Calculated properties

Compound; Space group; System; Functional; Remark; Result; expt.
ZrAl3-type Pd3Tl; I4/mmm; -; PBEsol; doubtful; density of states within about 0.4 eV of the Fermi level 0.438 states/eV per atom; -
PbZnPF; P4/nmm; (100) surface, 7.9 Å film; PBEsol; -; ionization potential 4.7 eV; -
(111) beta-cobalt surface; -; 8.0 Å thick film; PW91; -; "density of states within about 0.2 eV of the Fermi level 0.754 states/eV per atom; spin polarisation near the Fermi level -60.08 %; largest spin moment on one atom 1.718 μB"; -
zinc blende SiGe; F4̄3m, cubic; neutral fluorine at an interstitial site, 32-site supercell; r²SCAN; -; largest shift of a host atom 0.838 Å; -
(001) rock salt scandium mononitride surface; Fm3̄m, cubic; 13.4 Å thick film; r²SCAN; -; surface energy 1.4 J/m²; -
C16 Zr2Ni; I4/mcm; -; PW91; -; calculated band gap 0.0 eV; band gap 0 eV (a metal, no gap)
orthorhombic palladium disulfide; -; nanosheet, 2 ML; rVV10; -; ionization potential 5.4 eV; -
Bi₂Sb₂SeTe₅; C2/m, monoclinic; nanosheet, thickness 1 layer; PBE+D3(BJ); -; cleavage energy 0.4 J/m²; -
chromium(III) oxychloride; -; nanosheet; PBEsol; -; largest spin moment on one atom 2.375 μB; -
T2-MgAl2C2; P-3m1; neutral Al vacancy, 30-atom cell, from the pure elements; PBEsol; -; formation energy 4.9 eV; -
Ge₄SnSiN₈; I4̄, tetragonal; -; PBE; -; volume 12 Å³ per atom; -
rock-salt PbSe; Fm-3m; (001) surface, 15.3 Å film; PW91; -; electron affinity 3.8 eV; PbSe (Fm-3m): electron affinity 4.2 eV
SnPb5O8; P42212; -; r²SCAN; -; "hole mass (harmonic mean over directions) 1.265 m_e; shear modulus (Hill average) 12.33 GPa; Young's modulus (Hill average) 34.32 GPa; highest zone-centre vibration of the computed cell 588.8 cm⁻¹; energy of mixing from Pb3O4 and Sn3O4 in the P42/mbc structure -117.0 meV/atom; Poisson's ratio (Hill average) 0.391"; -
(010) TiMoSi₂ surface; P2₁/m, monoclinic; 5.9 Å thick film; LDA; -; surface energy 2.3 J/m²; -
Cd4Se3Te; Cm; -; SCAN; -; volume 30 Å³ per atom; -
K2S; Fm-3m; Cl substituting for S, 1 in 8; PBEsol; doubtful; "net spin moment of the cell 0.088 μB; largest spin moment on one atom 0.001 μB"; -